First-principles data

At the SG4 level, the (0001) surface of Pd$_{3}$Te$_{2}$ (space group R32, rhombohedral) (film thickness 10.6 Å) shows a computed energy band gap of 0.00 eV.
According to HSE06, the (001) surface of Ag$_{2}$SO$_{3}$ (space group P2$_{1}$/c, monoclinic) (film thickness 4.7 Å) has a computed energy band gap of 3.61 eV. When bulk Ag2SO3 (P21/c) is measured, the optical gap is 3.31 eV (powder, UV-vis diffuse reflectance).
At the SOGGA level, the (010) surface of Hf3Ti2In (space group Cmmm) (13.2 Å film) shows a computed energy band gap of 0.00 eV.
At the HSE06 level, Ag3Sc2AlO6 (space group C2/m) shows a computed energy band gap of 3.22 eV.
At the WC level, Ag$_{3}$Pt (space group R$\bar{3}$m, rhombohedral) shows a computed energy band gap of 0.00 eV.
According to HISS, the (100) surface of ordered CdSe$_{0.6}$Te$_{0.4}$ (space group I$\bar{4}$m2, tetragonal) (film thickness 6.6 Å) has a computed energy band gap of 2.36 eV. Experimentally, CdSe0.6Te0.4 (hexagonal, P63mc) has a band gap of 1.55 eV (film, optical absorption).
According to HSE06, the (010) surface of In2AlSb3 (space group Cm) (11.5 Å film) has a computed energy band gap of 0.00 eV.
At the HSE06 level, the (001) surface of CsAgBr2 (space group P4/nmm) (10.1 Å film) shows a computed energy band gap of 3.24 eV.
At the PBEsol+DMFT level, the (100) surface of MnCaAsH (space group P4/nmm, tetragonal) (film thickness 7.6 Å) shows a computed energy band gap of 0.00 eV.
At the HSE06 level, the (001) surface of CoHfGe (space group Pnma, orthorhombic) (film thickness 7.1 Å) shows a computed energy band gap of 0.00 eV.
According to HSE06, the (001) surface of MnCaF$_{6}$ (space group Fm$\bar{3}$m, cubic) (film thickness 4.0 Å) has a computed energy band gap of 4.41 eV.
At the HISS level, a (0001) slab of AlCuMg$_{2}$ (≈13-Å-thick layer with the outermost Mg substituted by Cd, indices in the ordered crystal's lattice basis) shows a computed energy band gap of 0.00 eV.
At the HSE06 level, the (100) surface of D022 Ni$_{3}$Mo (film thickness 7.1 Å) shows a computed energy band gap of 0.00 eV.
According to PBEsol, ordered Ta$_{0.8}$Nb$_{0.2}$W (space group Cmmm, orthorhombic) has a computed energy band gap of 0.00 eV.
According to HSE06, Al$_{12}$Ni (space group Im$\bar{3}$, cubic) has a computed energy band gap of 0.00 eV.
At the HISS+SOC level, the (0001) surface of SrAg2S2 (space group P-3m1) (13.8 Å film) shows a computed energy band gap of 2.31 eV.